Simulation summary

We ran DFT (LDA) on Mg5CoS6 in C2/m and found that its near-Fermi-level density of states (DOS, window half-width ≈ 0.4 eV) is 0.397 states/eV per atom, its spin polarisation in the vicinity of the Fermi level is -72.04 % and its maximum local spin moment is 2.270 Bohr magnetons.
We ran LDA (VWN) on BiCu2 in P63/mmc (using the Cu2In cell parameters) and found that its near-Fermi-level density of states (DOS, window half-width ≈ 0.2 eV) is 0.348 states/eV per atom.
When ZnAuCuPd2 in Cmcm is calculated with DFT-HSE06, the near-Fermi-level density of states (DOS, window half-width ≈ 0.2 eV) is 0.231 states/eV per atom.
We ran DFT-HSE06 on SrPdAs2O6 in R3m and found that its theoretical minimum direct band gap is 2.166 eV.
When PbCd3S3Se in R3m (at 4 GPa) is calculated with PET-OMAD-S (machine-learned potential), the mean atomic volume is 25.9 Å³ per atom.
When C7H3F2As in P21/m is calculated with HSE06+D3(BJ), the me* is 2.62 m0.
We ran PET-OMAD-S (machine-learned potential) on K4Au2PBi in Amm2 (ε_[100] = +1%, uniaxial) and found that its mean atomic volume is 31.4 Å³ per atom.
When SnCaC2O6 in R-3 (-1.5% (0001) biaxial strain) is calculated with DFT-r2SCAN, the theoretical Eg is 3.80 eV.
When Pd4W3V5 in I4mm (I4mm ordering, 50% unlike pairs) is calculated with optB88-vdW, the near-Fermi-level density of states (DOS, window half-width ≈ 0.4 eV) is 0.855 states/eV per atom.
We ran DFT-r2SCAN on ReCs2F2I4 in I4/mmm and found that its maximum local spin moment is 2.546 Bohr magnetons.
When Zn3Be2S3Te2 in R3m is calculated with r2SCAN+rVV10, the theoretical minimum direct band gap is 1.096 eV.
We ran DFT-PBEsol on CuIr8 in I4/mmm and found that its elastic tensor component C33 is 568.8 GPa, its elastic tensor component C44 is 212.5 GPa, its Poisson's ratio (Hill) is 0.276, its longitudinal sound velocity vl (polycrystalline) is 5.296 km/s, its polycrystalline transverse sound velocity is 2.945 km/s and its θD^el is 406.5 K.
When IrFe3 in P4/mmm (under biaxial strain of +3.6% in the (001) plane, other dimensions fixed) is calculated with DFT-r2SCAN, the theoretical Eg is 0.00 eV.
We ran DFT-r2SCAN on GaAlSc5N7 in R3m (-1% (0001) biaxial strain) and found that its energy difference ΔE with respect to the unstrained lattice is 3.841 meV atom⁻¹ and its mean in-plane stress (negative in compression) is -5.496 GPa.
When r-boron nitride in R3m (P = 3 GPa) is calculated with rVV10, the theoretical Eg is 3.96 eV. When BN (3-layer polytype, R3m) at ambient pressure is measured, the optical gap is 5.95 eV (8 K, micro-photoluminescence).
When Ca3La6BC2Sn3 in C2/m is calculated with DFT-PBEsol, the mean atomic volume is 26.7 Å³ per atom.